DFT results

compound & symmetry & case & theory & result & observed \\
\hline
monoclinic TlAgCdS$_2$ & P2/c & - & r²SCAN & cell volume per atom 26.2 Å3/atom & - \\
cubic LiScPdGe & P$\bar{4}$3m & - & HSE & calculated E$_g$ 0.00 eV & - \\
ordered NbS$_{1.5}$Te$_{0.5}$ & - & 2D sheet, uniaxial ε = +0.8% along the shortest lattice translation & HSE & calculated E$_g$ 0.00 eV & - \\
cubic VRu$_3$ & Pm$\bar{3}$m & - & GGA-PBEsol & ΔH$_f$ -0.07 eV per atom & - \\
Pd7Cd & Fm-3m & +2.4% biaxial strain in the (110) plane & HISS & calculated E$_g$ 0.00 eV & - \\
orthorhombic InS & Pnnm & uniaxial strain ∥ [100]: +3% & WC & calculated E$_g$ 1.76 eV & unstrained InS (Pnnm): band gap 1.9 eV (single crystal, 300 K, optical measurements) \\
tetragonal V$_2$Pt$_3$Zn & P4/mmm & under biaxial strain of -0.8% in the (110) plane & GGA-PBEsol & mean density of states in a window of roughly ±0.2 eV centred on E$_F$ 0.588 states/eV per atom; strain energy 2.174 meV/atom; average in-plane stress (tensile positive) -2.708 GPa & - \\
B2 RhMn & - & - & WC & calculated E$_g$ 0.00 eV & - \\
monoclinic NaZnI$_3$ & C2/m & - & rev-vdW-DF2 & cell volume per atom 35.5 Å3/atom & - \\
triclinic Zr$_4$ZnCdS & P$\bar{1}$ & - & HSE & cell volume per atom 20.5 Å3/atom & - \\
C15 LuNi$_2$ & - & - & LDA (VWN) & mean density of states in a window of roughly ±0.2 eV centred on E$_F$ 0.605 states/eV per atom & - \\
tetragonal Pt$_3$Cu$_5$ & P4mm & constrained to the Ni$_3$Cu$_5$ lattice & r²SCAN & mean density of states in a window of roughly ±0.2 eV centred on E$_F$ 0.419 states/eV per atom & - \\
CsMg4SbP2 & P4/mmm & - & HSE & bulk elastic modulus 27 GPa & - \\
In3PAsSb & Pm & -3.6% uniaxial strain along [100], other dimensions held & SCAN & energy at which optical absorption first reaches 10 per micrometre 1.694 eV; optical reflectance for 589 nm light 38.92 %; refractive index at a wavelength of 589 nm 4.009; refractive index at a wavelength of 193 nm 1.051; Im(ñ) at 193 nm 2.382 & - \\
SC16 GaAs & - & uniaxial strain ∥ [111]: -1.5% & CAM-B3LYP & cell volume per atom 21.0 Å3/atom & unstrained GaAs (F-43m): volume 22.59 Å³/atom (diffraction) \\
LaGa2Si2 & P-3m1 & - & r²SCAN & ΔH$_f$ -0.41 eV per atom & - \\
orthorhombic GeSi$_5$C$_5$Sn & Pmm2 & - & SevenNet-l3i5 (machine-learned potential) & cell volume per atom 13.0 Å3/atom & - \\
tetragonal MgCdSc$_3$Ag & I4/mmm & under biaxial strain of +2% in the (110) plane, other dimensions fixed & r2SCAN+SOC & mean density of states in a window of roughly ±0.4 eV centred on E$_F$ 0.895 states/eV per atom & - \\
tetragonal CaAgTeF & P4/nmm & uniaxial strain ∥ [001]: -0.5% & AM05 & electron effective mass 0.21 m0 & - \\
trigonal Li$_2$HfF$_6$ & P$\bar{3}$1m & - & r²SCAN & a-axis length 4.942 Å; unit-cell edge length c 4.620 Å; D$_{calc}$ 5.205 g/cm³; avg. NN distance r$_{NN}$ 2.006 Å; min. F–1NN distance 2.005 Å; maximum first-shell F–neighbour separation r$_{max}$ 2.011 Å & a = 4.969, c = 4.637 Å (Li2ZrF6 type) \\
Ba2CuAs2 & Cmc21 & - & PET-OMat-S (machine-learned potential) & cell volume per atom 32.1 Å3/atom & - \\
hexagonal La$_6$InPb$_2$ & P$\bar{6}$2m & - & HSE & cell volume per atom 34.5 Å3/atom & - \\
monoclinic Ag$_3$HfF$_7$ & Cm & uniaxial strain ∥ [100]: +2.4% & GGA-PBEsol & cell volume per atom 14.4 Å3/atom & - \\
orthorhombic Sr$_2$CuF$_6$ & Cmce & uniaxial strain ∥ [100]: -0.5% & HSE & largest local spin magnetic moment μ$_{spin}$ 0.802 Bohr magnetons & - \\